Calculated properties

scandium chromium germanide (ScCr2Ge2) (space group I4/mmm, No. 139), -0.5% (001) biaxial strain by HSE06 => magnetic moment per atom 0.0 μ_B/atom
COSe (space group R3m, No. 160), (10-10) biaxial strain, ε∥ = +4.5%, ε⊥ = 0 by GLLB-SC => theoretical energy band gap 6.6 eV
aluminum titanium oxide (Al2TiO5) (space group Pnnm, No. 58), pressure: 20 GPa by GGA-PBEsol => volume per atom 10 Å³ per atom
BCu2InSe4 (space group Ama2, No. 40) by revTPSS (remark: doubtful: it includes the strain energy of another functional's geometry) => E − E(I-4 ordering) 34.44 meV atom⁻¹
C7H3ClN2O2 (space group P-1), at 6 GPa by PET-MAD-S 1.6+D3(BJ) (machine-learned potential) => volume per atom 10 Å³ per atom; vs experiment: C7H3ClN2O2 (P-1) at ambient pressure: volume = 12.91 Å³/atom (294 K, diffraction)
calcium titanium fluoride (CaTiF5) (space group C2/c, No. 15) by LDA => maximum local spin moment 0.902 μ_B
strontium titanium vanadium oxide (SrTiV2O8) (space group P-3m1, No. 164), initial space group P-3 by RS-DDH => theoretical energy band gap 4.3 eV
FeNi4Zn3 intermetallic (space group P4/mmm, No. 123), +1% (001) biaxial strain by BEEF-vdW => density of states within about 0.2 eV of the Fermi energy 0.568 states/eV per atom, spin polarization near the Fermi level -42.60 %, maximum local spin moment 2.811 μ_B, elastic strain energy 0.590 meV atom⁻¹, half-trace of the in-plane stress tensor (compression negative) 0.947 GPa
strontium iodide (SrI2) (space group R-3m, No. 166) by r²SCAN+D3(BJ) => bulk modulus B0 11 GPa
rhenium telluride (ReTe2) (space group P-6m2, No. 187), fixed WTe2 cell by r²SCAN+rVV10 (remark: doubtful) => magnetic moment per atom 0.3 μ_B/atom
francium magnesium phosphide (Fr4MgP2) (space group R-3m, No. 166) by PET-MAD-S 1.6 (machine-learned potential) (remark: without LO-TO splitting) => maximum zone-center phonon frequency (no LO-TO splitting) 474 cm^-1
C5HfTa2TiV (space group Pm, No. 6), +0.8% (001) biaxial strain by HSE06 => volume per atom 11 Å³ per atom